At the DFT (PBE) level, rhombohedral Ag6 Bi1 Sb1 Se6 [R3] (+4.5% shear, axes [11$\bar{2}$0] and [1$\bar{1}$00]) shows a reciprocal of the direction-averaged inverse hole effective mass of 0.611 mₑ, a strain-induced change in total energy of -0.167 meV atom⁻¹ and a shear stress component of 0.233 GPa.
According to r2SCAN meta-GGA, hexagonal Ca1 Hg1 O1 S1 [P6$_3$mc] (biaxially strained by -0.8% in the (0001) plane) has a strain-induced change in total energy of 0.917 meV atom⁻¹ and a ⟨σ$_∥$⟩ (tension positive) of -0.936 GPa.
At the HSE06 hybrid DFT level, a freestanding sheet of S1 Se1 W1 (isotropic in-plane strain of +2%) (remark: doubtful) shows an ionization potential of 6.14 eV.
At the PBE0@PBE level, a sheet of AlN (+0.8% uniaxial strain along a shortest lattice vector) shows a computed E$_g$ of 4.79 eV.
When SiO2 (P42/mnm) is measured, the highest zone-centre phonon is 966.2 cm⁻¹ (Raman). At the PET-OMAD-S+D3(BJ) (machine-learned potential) level, high quartz (silica) (remark: without LO-TO splitting) shows a top zone-centre optical mode of 1176 cm⁻¹.
At the DFT (PBEsol) level, tetragonal O8 P1 V1 Y2 [I$\bar{4}$m2] (biaxially strained by -1% in the (001) plane) shows an atomic volume of 12.4 Å³ per atom.
According to DFT (PBEsol), hexagonal cesium selenide [P6$_3$/mmc] has a modulus of rigidity (Hill average) of 7.48 GPa, a polycrystalline Young's modulus (Hill) of 19.48 GPa, an elastic constant C$_{11}$ of 32.11 GPa, an elastic constant C$_{12}$ of 22.82 GPa and an elastic constant C$_{13}$ of 6.14 GPa.
According to PBE+D3(BJ), AlB7P8 [P-6m2] (at 4 GPa) has an a-axis length of 6.550 Å, a unit-cell parameter c of 6.292 Å, a ρ$_{calc}$ of 2.490 g/cm³, an average nearest-neighbor distance of 1.870 Å, a smallest first-neighbour distance of aluminum of 2.096 Å and a maximum distance from Al to its first-shell neighbors of 2.096 Å.